First-principles data

trigonal PtSiCSn (space group P3m1), P = 3 GPa | PET-OMat-S (machine-learned potential) | atomic volume: 16.3 A^3/atom
tetragonal NbP (space group I4_1md), +1.5% (110) biaxial strain | PBEsol | atomic volume: 15.9 A^3/atom
rhombohedral ScAlSiO (space group R-3m) | PBEsol | atomic volume: 15.7 A^3/atom
rhombohedral RbLaF4 (space group R-3m), +1.6% (0001) biaxial strain | optB88-vdW | atomic volume: 19.5 A^3/atom [experiment: unstrained RbLaF4 (Pnma): volume 16.84 Å³/atom (295 K, diffraction)]